First-principles data

- SbB3O6 in C2: SevenNet-l3i5 (machine-learned potential) bulk modulus B0 49 GPa
- HgZn3S2Se2 in P3m1: r2SCAN bulk modulus B0 65 GPa
- Hf3Ti2NbN6 in Amm2: PET-OMat-S (machine-learned potential) bulk modulus B0 258 GPa
- MgCd2S3 in P3m1: PBEsol bulk modulus B0 60 GPa
- MoRu2Al in Fm-3m: PBE bulk modulus B0 244 GPa
- Ta3Te4 in C2/m: PET-OMat-S (machine-learned potential) bulk modulus B0 75 GPa
- Fe3Co2Pt in P-3m1: EAM (force field) bulk modulus B0 229 GPa
- Na2Cd3Te4 in P-43m: PET-OMAD-S (machine-learned potential) bulk modulus B0 29 GPa
- ThFe2 in Fd-3m, on the lattice of ThOs2: r2SCAN (remark: doubtful) bulk modulus B0 69 GPa
- Ge9Si in R3m: PET-OMAD-S (machine-learned potential) bulk modulus B0 67 GPa
- Ti in Fm-3m: PBE bulk modulus B0 108 GPa; vs measured: Ti (P63/mmc): bulk modulus 105 GPa
- MgPbS2 in P4/mmm: PET-OMat-S (machine-learned potential) bulk modulus B0 59 GPa
- α-Ti3Au in Pm-3m: PBEsol bulk modulus B0 148 GPa
- W2Mg3 in Fmmm: PET-OMAD-S (machine-learned potential) bulk modulus B0 111 GPa
- Ga3Al2SbAs4 in R3m: MACE-MPA-0 (machine-learned potential) bulk modulus B0 64 GPa
- Nb2TiHfO8 in Pmmm: PET-OMat-S (machine-learned potential) bulk modulus B0 211 GPa
- PbGeSiN4 in Pm: MACE-MPA-0 (machine-learned potential) bulk modulus B0 94 GPa
- ThAu2 in P6/mmm, at 3 GPa: MACE-MPA-0 (machine-learned potential) bulk modulus B0 140 GPa
- Nb2WTaO8 in Pmmm: PET-OMat-S (machine-learned potential) (remark: doubtful: it relaxed to a cell whose proportions differ from the given one's by over 8%) bulk modulus B0 211 GPa
- Li3Ag3Sn2 in Pmm2: PBE bulk modulus B0 52 GPa
- RuRhAl2 in Fm-3m: PBE bulk modulus B0 202 GPa
- Sr2PbHfO6 in Fm-3m: MACE-MPA-0 (machine-learned potential) bulk modulus B0 144 GPa
- cadmoselite (CdSe): PBE+D3 bulk modulus B0 50 GPa; vs measured: bulk modulus 53 GPa (wurtzite)
- InGa3Se3S in P3m1: PBE+D3(BJ) bulk modulus B0 31 GPa